First-principles data

compound; space group; case; theory; remark; result; expt.
trigonal Na₂ThAs₂; P3̄m1; -; mTASK; -; electron effective mass 0.78 m_e; -
cubic barium aluminum tantalate; Fm3̄m; on the lattice of Sr2AlTaO6; GW (G0W0@r2SCAN); -; calculated band gap 5.6 eV; -
BaSrAg; I4mm; -; DFT-r2SCAN; doubtful; mean Fermi velocity 3.721 10⁵ m/s; -
orthorhombic LaAuOS; Cmme; -; MACE-MPA-0 (machine-learned potential); -; "shear modulus (Hill average) 34.12 GPa; Young's modulus (Hill average) 88.93 GPa; Poisson's ratio (Hill average) 0.303; longitudinal speed of sound in a polycrystal 3.822 km/s; transverse speed of sound in a polycrystal 2.031 km/s; elastic Debye temperature 252.1 K"; -
rhombohedral VMoF₆; R3̄; +0.75% uniaxial strain along [11-20]; DFT-HSE06; -; "lattice constant a 5.330 Å; lattice constant c 13.74 Å; density 3.831 g/cm³; mean distance to the nearest neighbour 1.954 Å; shortest distance from F to its first shell of neighbours 1.940 Å; longest distance from F to its first shell of neighbours 2.047 Å"; -
tetragonal LaCuN; P4₂/mmc; -; DFT-PBEsol; -; volume 17 Å³/atom; -
K4IBrCl2F4; Amm2; -1.5% biaxial strain in the (001) plane; DFT-HSE06; -; calculated band gap 3.2 eV; -
trigonal Ti₂PtAl₃; P3m1; -; DFT-HSE06; -; lowest optical phonon at the zone centre (negative if imaginary) 60.59 cm⁻¹; -
Mo2N; R-3m; -; vdW-DF3-opt1; -; lowest optical phonon at the zone centre (negative if imaginary) 136.8 cm⁻¹; -
KYS2; P-3m1; -; TM; -; volume 26 Å³/atom; KYS2 (R-3m): volume 25.54 Å³/atom (293 K, diffraction)
orthorhombic yttrium niobate; Cmcm; -; DFT-r2SCAN; -; electron effective mass 0.95 m_e; -
orthorhombic Al₄NAs₃; Amm2; +2% biaxial strain in the (010) plane; PET-OMAD-S (machine-learned potential); without LO-TO splitting; highest zone-center phonon 549 cm-1; -
monoclinic ordered BCl₀.₅Br₂.₅; Pm; at 4 GPa; HSE06+D3; without LO-TO splitting; highest zone-center phonon 926 cm-1; -
SrAuO2; C2/m; -; DFT-HSE06; -; calculated smallest direct gap 3.095 eV; -
cubic WRh₇; Fm3̄m; -; SCAN; -; formation energy -0.1 eV/atom; -
rhombohedral BiTeF; R3̄m; -; PET-MAD-S 1.6 (machine-learned potential); -; formation energy -1.2 eV/atom; -
monoclinic LuGa₃SiGe₃O₁₄; C2/m; -; SevenNet-0 (machine-learned potential); doubtful: the cell and its end members may not have kept one structure; energy of mixing from Lu4SiGe3O14 and Ga4SiGe3O14 in the R-3m structure -7.436 meV/atom; -
monoclinic RbTlS₅; Cm; -; MACE-MPA-0 (machine-learned potential); doubtful: it relaxed to a cell whose proportions differ from the given one's by over 8%; lowest optical phonon at the zone centre (negative if imaginary) 35.57 cm⁻¹; -
cubic Ca₂PtPd; Fm3̄m; -; DFT-r2SCAN; -; formation energy -0.8 eV/atom; -
Mg2ZnI6; C2/m; -; PET-OMat-S+D3(BJ) (machine-learned potential); -; "shear modulus (Hill average) 9.94 GPa; Young's modulus (Hill average) 25.23 GPa; Poisson's ratio (Hill average) 0.269"; -
InNbF6; Fm-3m; -; evGW0@PBEsol; -; calculated band gap 8.1 eV; -
ScLaPt2Al2; P-3m1; -; DFT-r2SCAN; -; volume 20 Å³/atom; -
tetragonal NbIr₂; I4/mmm; -; DFT-HSE06; doubtful: it relaxed to a cell whose proportions differ from the given one's by over 8%; formation energy -0.2 eV/atom; -
tetragonal Zr₂MoAu; P4/mmm; -; DFT-r2SCAN; -; volume 19 Å³/atom; -